Computed values

Within r2SCAN meta-GGA, copper zinc silicon sulfide (Cu2ZnSiS4) in Pc is found to have a high-frequency dielectric constant ε_∞ (r2SCAN) of 6.76. Within the Boltzmann equation for a metal (on r2SCAN's electron-phonon coupling, with PBEsol's spin-orbit correction), Zr2PtSi2 in Immm is found to have an electronic mean free path ℓ at T = 300 K from r²SCAN, with any spin–orbit coupling correction included of 6.5 nm, a phonon-limited electrical resistivity at 300 K (r2SCAN, including any spin-orbit correction) of 23.45 uOhm cm, an electrical resistivity of a square nanowire 8 nm wide at 300 K (r2SCAN, with any SOC correction) of 30.1 uOhm cm, a r2SCAN Drude scattering time τ of electrons at 300 K, including any SOC correction of 12.4 fs, a resistivity anisotropy ρ_max/ρ_min (r2SCAN, with any spin-orbit correction) of 1.99 and a phonon-limited resistivity at 300 K along the most conductive direction (r2SCAN, with any spin-orbit correction) of 17.86 uOhm cm. Experiment gives Cs2TeCl6 (Fm-3m) an optical gap of 3.15 eV (powder, 300 K, UV-vis absorption). vacancy-ordered double perovskite Cs2TeCl6 in Fm-3m was studied in r2SCAN meta-GGA, where its calculated E_gap equals 2.89 eV. Within r2SCAN meta-GGA, a (041)-oriented surface of YSn2 in Cmcm is found to have a γ_surf of 0.93 J/m². Within r2SCAN meta-GGA, a (10-1)-oriented surface of yttrium oxyorthogermanate (Y2GeO5) in C2/c is found to have a γ_surf of 1.01 J/m². K2AgP in Cmcm was studied in r2SCAN meta-GGA, where its κ_lat along the a axis at 300 K from the phonon Boltzmann equation in r2SCAN equals 1.57 W m⁻¹ K⁻¹, its b-axis lattice thermal conductivity at 300 K from the Boltzmann transport equation with r2SCAN equals 1.46 W m⁻¹ K⁻¹, its κ_L along c at 300 K (r2SCAN-BTE) equals 2.05 W m⁻¹ K⁻¹, its Λ_50 at 300 K (phonon BTE, r2SCAN) equals 10.5 nm, its directionally averaged lattice thermal conductivity κ_l at 300 K for a monoisotopic composition (Peierls–Boltzmann equation, r2SCAN) equals 1.70 W m⁻¹ K⁻¹ and its four-phonon contribution to the total scattering rate of heat-carrying phonons at 300 K (BTE, r2SCAN) equals 12.8 %. Within PBEsol+DMFT at 600 K with a fixed double counting, Lu2Co12P7 in P-6 (double counting: fixed, bands: pbesol, kelvin: 600) is found to have a resistivity change with the assumed scattering rate scaled by 0.1 of 37 %, a paramagnetic-state power factor at 600 K from dynamical mean-field theory of 2.9 μW/(cm K²) and a κ_e(600 K) from paramagnetic DMFT of 5.6 W m⁻¹ K⁻¹. Within r2SCAN meta-GGA, Sc2NiGaGe5 in Amm2 is found to have a ρ of 6.11 g/cm³, a decomposition energy (negative if stable) of 60 meV/atom, a cohesive energy of 4.33 eV per atom and a total DOS at the Fermi energy of 0.36 per eV per atom. Within r2SCAN meta-GGA, Sc3Rh4Cu in R-3m is found to have a formation energy from the elements of -0.84 eV per atom. YPS in Pnma was studied in r2SCAN+rVV10, where its incompressibility equals 89 GPa. Within r2SCAN+U, V3O4F2 in Pmn21 is found to have a volume per atom of 10.5 Å^3/atom. Within BSE on r2SCAN, defect chalcopyrite zinc thiogallate is found to have a X-ray linear dichroism (XLD) at the sulfur K edge of 0.02 Mb and a redshift of the first sulfur K-edge peak from the conduction band onset by the Bethe-Salpeter equation of 0.5 eV. Within r2SCAN meta-GGA, Y2MgAg3 in P-3m1 is found to have a r2SCAN plasma frequency of 3.51 eV, a r2SCAN square-wire resistivity ρ (w = 8 nm, T = 300 K) of 70.5 uOhm cm, a phonon-limited resistivity at 77 K from the Ziman formula (r2SCAN) of 12.34 uOhm cm, a r2SCAN Drude scattering time τ at 300 K of 7.1 fs, a r2SCAN relative temperature coefficient of the electron-phonon resistivity, d(ln ρ)/dT, at 300 K of 0.342 % per K and a maximum-to-minimum directional resistivity ratio from the r²SCAN functional of 1.20. CaGe3Se4 in R3m was studied in r2SCAN+rVV10, where its modulus of elasticity in shear equals 22 GPa and its modulus of elasticity in tension equals 57 GPa. Within Meep, on r2SCAN, ScTiN2 in R-3m is found to have a contrast for dense lines and spaces on the mask of 98.2 % and a mask ΔBF between two pitches of 5.6 nm. Within r2SCAN meta-GGA, NaLi2Ag2 in P4/mmm is found to have a magnetic moment of 0.00 μB per atom.